Calculated properties

Al2GaP2As (P3m1), at 1 GPa by evGW@r²SCAN => calculated band gap 2.24 eV
ordered BaGaAlSe1.5S2.5 (P1) by r2SCAN => density 3.769 g/cm³, mean distance to the nearest neighbour 2.443 Å, lattice constant a 6.051 Å, lattice constant b 7.934 Å, lattice constant c 7.942 Å, mean distance from S to its 2 nearest neighbours 2.281 Å
ordered BaZn0.5Cd0.5Sn (C2/m) by r2SCAN => energy of formation -0.65 eV per atom
ZnCuMgAu (F-43m), on the lattice of AuAgCuZn by PBEsol => calculated band gap 0.00 eV
Sc2O2Se (P-3m1), -3% uniaxial strain along [0001], other dimensions held by HSE06 => calculated band gap 2.39 eV
monoclinic NbTe2 (C2/m) by rev-vdW-DF2 => volume 27.4 Å³ per atom [experimental value: volume = 26.20 Å³/atom (diffraction)]
Mg2ZnO3 (Cc), -2.4% biaxial strain in the (001) plane by PBEsol (remark: without LO-TO splitting) => top optical phonon 568 cm⁻¹
ZnNbTi2 (Fm-3m) by PET-OMat-S (machine-learned potential) (remark: without LO-TO splitting) => top optical phonon 230 cm⁻¹